{"compound": "GaAlO₃", "space_group": "#155", "experiment": "GaAlO3 (alloy, R-3c): band gap 6.45 eV (film, XPS energy-loss onset)", "method": "HSE06@PBE", "calculated E_g [eV]": 5.5}
{"compound": "vacancy-ordered double perovskite cesium hexachlorostannate", "system": "-3% biaxial strain in the (001) plane", "experiment": "unstrained Cs2SnCl6 (cubic vacancy-ordered perovskite, Fm-3m): optical gap 4.4 eV (powder, optical absorption)", "method": "GW (G₀W₀@PBE)", "calculated E_g [eV]": 4.9}
{"compound": "PbSi₂C₃", "space_group": "#44", "system": "+1.6% uniaxial strain along [010]", "method": "PBEsol+D3(BJ)", "calculated E_g [eV]": 0.5}
{"compound": "NaCl-type magnesium telluride", "experiment": "MgTe (phase not stated): band gap 3.49 eV", "method": "B3LYP", "calculated E_g [eV]": 1.5}
{"compound": "Pb₂HfSnO₆", "space_group": "#123", "method": "HSE06@PBE", "calculated E_g [eV]": 3.6}
{"compound": "Sc₂AlGaO₆", "space_group": "#8", "system": "+2.4% biaxial strain in the (010) plane", "method": "DFT-PBE", "calculated E_g [eV]": 2.6}
{"compound": "Ga₃AlO₆", "space_group": "#8", "experiment": "Al0.5Ga1.5O3 (alloy, monoclinic beta, C2/m): band gap 5.15 eV (film, XPS energy loss onset)", "method": "DFT-PBE", "calculated E_g [eV]": 2.8}
{"compound": "YSc₅N₆", "space_group": "#164", "system": "-2.4% biaxial strain in the (0001) plane", "method": "DFT-PBE", "calculated E_g [eV]": 0.0}
{"compound": "CuAlAsCl", "space_group": "#160", "system": "-2.4% biaxial strain in the (0001) plane", "method": "DFT-PBEsol", "calculated E_g [eV]": 0.8}
{"compound": "SnGeSe4", "space_group": "P2/m", "system": "-3% biaxial strain in the (100) plane", "method": "PBE+D3(BJ)", "calculated E_g [eV]": 0.0}
{"compound": "Cu₄CoNiSn₂", "space_group": "#38", "system": "+2.4% uniaxial strain along [001]", "method": "DFT-PBEsol", "calculated E_g [eV]": 0.0}
{"compound": "La₂Co₃", "space_group": "#64", "system": "-2% biaxial strain in the (001) plane", "method": "DFT-PBEsol", "calculated E_g [eV]": 0.0}
{"compound": "AlAsO4", "space_group": "P3121", "system": "-0.8% uniaxial strain along [0001]", "method": "HSE06@PBE", "calculated E_g [eV]": 5.7}
{"compound": "ZrGeSiO₆", "space_group": "#3", "method": "HSE06@PBE", "calculated E_g [eV]": 6.4}
{"compound": "NaMgAs", "space_group": "#129", "method": "PBE0@PBE", "calculated E_g [eV]": 2.3}
{"compound": "CuPtMn₂", "space_group": "#216", "method": "DFT-PBE", "remark": "not the ground state", "calculated E_g [eV]": 0.0}
{"compound": "GeNiSi", "space_group": "F-43m", "system": "+2% biaxial strain in the (001) plane, other dimensions held", "method": "DFT-PBE", "calculated E_g [eV]": 0.0}
{"compound": "CsCl-type cesium bromide", "experiment": "band gap 7.3 eV (CsCl type, mostly low-temperature values)", "method": "GW (G₀W₀@LDA)", "calculated E_g [eV]": 6.5}
{"compound": "La₂Cl₃I₃", "space_group": "#38", "system": "+0.75% uniaxial strain along [100]", "method": "HSEsol", "calculated E_g [eV]": 2.7}
{"compound": "SnGeS₂Se₂", "system": "sheet, -2% uniaxial strain along a shortest lattice vector", "method": "HSE06@PBE", "calculated E_g [eV]": 0.9}
{"compound": "anatase titanium dioxide", "space_group": "#141", "experiment": "band gap 3.2 eV (anatase, bulk)", "method": "GW (G₀W₀@PBEsol)", "calculated E_g [eV]": 3.7}
{"compound": "defect chalcopyrite cadmium thioaluminate", "system": "+2% biaxial strain in the (110) plane, other dimensions held", "experiment": "unstrained CdAl2S4 (I-4): band gap 3.82 eV (single crystal, 295 K, transmittance and reflectance)", "method": "HSE06@PBE", "calculated E_g [eV]": 3.8}
{"compound": "tungsten disulfide", "space_group": "#194", "system": "+1% biaxial strain in the (0001) plane", "experiment": "WS2 (P63/mmc): band gap 1.3 eV (single crystal, p-type)", "method": "DFT (LDA)", "calculated E_g [eV]": 0.8}
{"compound": "rhombohedral KNbO3", "space_group": "R3m", "system": "+1.6% biaxial strain in the (0001) plane", "method": "DFT (LDA)", "calculated E_g [eV]": 1.7}